Simulation summary

Crystal; Symmetry; Case; observed; Theory; Remark; Result
ZrSSe; P3m1; -; ZrSSe (P-3m1): band gap 1.46 eV (single crystal, n-type, approximate); GW (G₀W₀@PBE); -; calculated band gap 1.06 eV
wurtzite InN; -; -; band gap 0.7 eV (approximate); DFT-r2SCAN; doubtful: the gap is so narrow that the bands may be crossed or inverted; calculated smallest direct gap 0.063 eV
Ga2TeSe; P3m1; P3m1 order with 40% unlike pairs; GaTe0.5Se0.5 (alloy, monoclinic, C2/m): band gap 1.8 eV (nanostructure, photoluminescence); PBE+D3(BJ); -; calculated band gap 0.30 eV
Nb2MoN3; P-6m2; on the lattice of W2MoN3; -; DFT-PBEsol; -; calculated band gap 0.00 eV
ScGaN2; P4/mmm; -; -; PET-OMAD-S (machine-learned potential); -; volume 10.4 Å³ per atom
TiTaGeSi3; C2; -; -; SevenNet-l3i5 (machine-learned potential); -; "shear modulus (Hill average) 76.50 GPa; Young's modulus (Hill average) 195.3 GPa"
PtHf4C4Sn; P3m1; -; -; PET-OMat-S (machine-learned potential); -; lowest optical phonon at the zone centre (negative if imaginary) 31.54 cm⁻¹
Ga3AlAsP2Sb; Amm2; -; -; DFT-PBEsol; -; volume 22.7 Å³ per atom